Compound; Space group; System; Method; Volume [Å³ per atom]; expt.
trigonal KNaAsH; P3m1; -; MACE-MPA-0 (machine-learned potential); 25; -
triclinic ordered ZnGePSb0.5As0.5; P1; (001) plane strained biaxially by +1.6%; r2SCAN+D3(BJ)-ATM; 23; -
TiO2(B); C2/m; +1% uniaxial strain along [010]; Buckingham (force field); 12; unstrained TiO2 (P42/mnm): volume 10.41 Å³/atom (diffraction)
orthorhombic ordered Ga0.25Al0.75As; Pmm2; -; r2SCAN+D4; 23; -
rhombohedral ordered Zn0.5Mg0.5Se0.25Te0.75; R3m; under uniaxial strain of +1% in the [11-20] direction; PET-MAD-S 1.6 (machine-learned potential); 29; -
rhombohedral Ba2CuZn; R3m; pressurized to 4.5 GPa; optB88-vdW; 28; -
trigonal ordered HgSn2Se2.5Te0.5; P3m1; -; r²SCAN; 27; -
rhombohedral Zr3N2; R-3m; under uniaxial strain of -1.2% in the [1-100] direction; PET-MAD-S 1.6 (machine-learned potential); 15; -
monoclinic IrSnSe4; C2/m; (100) plane strained biaxially by +0.8%; vdW-DF-cx; 24; -
trigonal Hg2B; P-3m1; -; HSE06; 19; -
tetragonal KBrF; I4/mmm; -; optB88-vdW; 24; -
trigonal K2AgIrCl6; P-3m1; under uniaxial strain of -0.5% in the [1-100] direction; r²SCAN; 28; -